First-principles data

formula, symmetry, theory, atomic volume [Å³/atom], measured
NaBiSe2, "R-3m, no. 166", r2SCAN, 26.9, -
CuMg5O6, C2/m, r²SCAN+U, 9.4, -
SnWS2, "P63/mmc, no. 194", r²SCAN+rVV10, 20.6, -
Ba4Cu2Sc2O9, "Fmmm, no. 69", r²SCAN+U, 16.1, -
SrNiAl2, "Cmcm, no. 63", r2SCAN, 20.9, -
IrSbAs, P21/c, r²SCAN+rVV10, 19.7, -
Sb(BO3)(TeO3), "P-1, no. 2", r²SCAN+rVV10, 12.9, -
Ba2CdTe4, "Pc, no. 7", r²SCAN+rVV10, 36.2, -
TmOBr, "P4/nmm, no. 129", r²SCAN+D4, 19.8, -
NiAlSi, "Ima2, no. 46", r2SCAN, 12.8, -
Pt7Si4, P-43m, r2SCAN, 16.3, -
Ba2In2O4(O2), "Amm2, no. 38", r2SCAN, 15.5, -
Cs2TlGaTe4, "I-42m, no. 121", r2SCAN, 39.8, -
InAlSb2, I-42d, r²SCAN+rVV10, 31.7, -
RbNbO3, "P4mm, no. 99", r2SCAN, 16.2, RbNbO3 (P-1): volume 17.27 Å³/atom (diffraction)
Mg2HfTiN4, "R-3m, no. 166", r2SCAN, 10.5, -
BeGeN2, Pmc21, HSEsol, 9.0, -
ZnSb2, "P43212, no. 96", r²SCAN+rVV10, 26.8, -
AlTa2O6, P42/mnm, r²SCAN+rVV10, 10.6, -
CoNi3, "P63/mmc, no. 194", r2SCAN, 10.6, -
BaMoO4, "Pnma, no. 62", r²SCAN+U, 17.1, "BaMoO4 (I41/a): volume 16.67 Å³/atom (298 K, diffraction)"
PbAl9P9Te2S36, "P1, no. 1", r²SCAN+rVV10, 25.2, -
Nb3Si, "I-4, no. 82", r2SCAN, 17.0, Nb3Si (Pm-3m): volume 18.79 Å³/atom (diffraction)
Nb5As4Se, "P-6m2, no. 187", PBEsol, 17.2, -